{"formula": "CdSe(000-1)–Mo interface", "xc": "r2SCAN with HSE06 band edges", "remark": "this method failed a lab check: a barrier's change between two contacts on one III–V crystal; this method failed a lab check: a barrier's change between two nitrides or other such compounds on Si or Ge", "n-type Schottky barrier height [eV]": -0.0502, "p-type Schottky barrier height [eV]": 1.47}
{"formula": "PbSb2O6(10-12)/ZnGa2S4(100) heterointerface", "xc": "r2SCAN+rVV10 with HSE06 band edges", "VBO (PbSb2O6 − ZnGa2S4) [eV]": -0.461, "CBO (PbSb2O6 − ZnGa2S4) [eV]": -0.819}
{"formula": "YTaN2", "sg": "P63/mmc, #194", "xc": "r2SCAN+rVV10", "first-step mass gain due to Mg uptake [%]": 2.0}
{"formula": "Si0.78125Ge0.21875/Ge0.96875Sn0.03125 heterojunction (substrate: Si0.5Ge0.5(110))", "xc": "HSE06+SOC", "CBO (Ge0.96875Sn0.03125 − Si0.78125Ge0.21875) [eV]": 0.188, "VBO (Si0.78125Ge0.21875 − Ge0.96875Sn0.03125) [eV]": -0.776, "computed bandgap of Si0.78125Ge0.21875 [eV]": 0.988, "computed bandgap of Ge0.96875Sn0.03125 [eV]": 0.400}
{"formula": "BaO(100)/SrS2(001) interface", "xc": "r2SCAN+rVV10", "interfacial work of separation [J/m^2]": 0.317, "minimum atom–atom distance between film and substrate [angstrom]": 3.38, "interfacial dipole energy [eV]": -1.21}
{"formula": "HfNF", "sg": "P21/c", "xc": "r²SCAN", "negative of the reaction energy with solid Cu [eV per Cu atom]": 0.00, "first-step mass gain due to Cu uptake [%]": 0.0}
{"formula": "film of TiN(100) on InF3(01-12)", "xc": "r2SCAN+rVV10 with HSE06 band edges", "remark": "this method failed a lab check: a barrier's change between two metals on one substrate", "n-type Schottky barrier height [eV]": 1.19, "p-type Schottky barrier height [eV]": 5.25}
{"formula": "InGaAs2(001)–Er interface", "xc": "r2SCAN with HSE06 band edges", "remark": "this method failed a lab check: a barrier's change between two contacts on one III–V crystal; this method failed a lab check: a barrier's change between two nitrides or other such compounds on Si or Ge; 4f levels left out", "n-type Schottky barrier height [eV]": -0.410, "p-type Schottky barrier height [eV]": 0.929}
{"formula": "BeO(10-10)/TlSe(110) interface", "xc": "r2SCAN+rVV10", "interfacial work of separation [J/m^2]": 0.262, "minimum atom–atom distance between film and substrate [angstrom]": 2.96, "interfacial dipole energy [eV]": -0.118}
{"formula": "InAs(100)–YAs interface", "xc": "r2SCAN with HSE06 band edges", "remark": "this method failed a lab check: a barrier's change between two contacts on one III–V crystal; this method failed a lab check: a barrier's change between two nitrides or other such compounds on Si or Ge", "n-type Schottky barrier height [eV]": -0.0836, "p-type Schottky barrier height [eV]": 0.333}
{"formula": "ZrGa3", "sg": "I4/mmm, #139", "xc": "r²SCAN", "remark": "the crystal is unstable", "energy liberated by reaction with solid Al [eV per Al atom]": 0.26}
{"formula": "AlB2(0001)/SnO2(100) interface", "xc": "r2SCAN+rVV10", "minimum atom–atom distance between film and substrate [angstrom]": 1.79, "interfacial dipole energy [eV]": -2.24}
{"formula": "Ta6BeGe2", "sg": "P-62m, #189", "xc": "GGA-PBEsol", "ρ_calc [g/cm3]": 14.41, "decomposition energy (negative if stable) [meV atom⁻¹]": 83, "DOS at the Fermi level [per eV per atom]": 1.12}
{"formula": "film of RuAl(110) on BeTe(110)", "xc": "r2SCAN+rVV10 with HSE06 band edges", "remark": "this method failed a lab check: a barrier's change between two metals on one substrate", "n-type Schottky barrier height [eV]": 1.27, "p-type Schottky barrier height [eV]": 1.11}
{"formula": "Ta3WCN3", "sg": "Pmm2, #25", "xc": "r²SCAN", "bulk modulus B [GPa]": 370}
{"formula": "Pt(100)/GaSb(110) interface, coincidence cell 2", "xc": "r2SCAN+rVV10", "minimum atom–atom distance between film and substrate [angstrom]": 2.40, "interfacial dipole energy [eV]": 1.45}
{"formula": "anatase (titanium(IV) oxide)", "xc": "r²SCAN", "volume per atom [A^3/atom]": 11.4, "expt.": "volume = 11.37 Å³/atom (298 K, diffraction)"}
{"formula": "Pt(100)/BaZrO3(100) interface, coincidence cell 2", "xc": "r2SCAN+rVV10", "minimum atom–atom distance between film and substrate [angstrom]": 2.08, "interfacial dipole energy [eV]": 1.95}
{"formula": "MgF2(110)/CaF2(111) interface, coincidence cell 2", "xc": "r2SCAN+rVV10", "interfacial work of separation [J/m^2]": 0.732, "minimum atom–atom distance between film and substrate [angstrom]": 1.98, "interfacial dipole energy [eV]": 1.24}
{"formula": "hexagonal La(0001)/CoSi2(111) interface", "xc": "r2SCAN+rVV10", "interfacial work of separation [J/m^2]": 3.76, "minimum atom–atom distance between film and substrate [angstrom]": 2.97, "Φ(La) − Φ(CoSi2) [eV]": -1.84}
{"formula": "RhSi(100)/SrS(100) interface", "xc": "r2SCAN+rVV10", "minimum atom–atom distance between film and substrate [angstrom]": 2.41, "interfacial dipole energy [eV]": 1.65}
{"formula": "NbC(100)/1L-MoTe2 contact", "xc": "r2SCAN+rVV10 with HSE06 band edges", "remark": "this method failed a lab check: a barrier's change between two contacts, against spectra", "n-type Schottky barrier height [eV]": 0.249, "p-type Schottky barrier height [eV]": 1.13}
{"formula": "HfO(OH)2", "sg": "P21/c, #14", "xc": "r²SCAN", "ρ_calc [g/cm3]": 7.20, "decomposition energy (negative if stable) [meV atom⁻¹]": 43, "cohesive energy of the solid [eV atom⁻¹]": 5.64}
{"formula": "CuBC4N4", "sg": "P-43m", "xc": "HSE", "computed smallest direct band-gap energy Eg,dir [eV]": 4.98}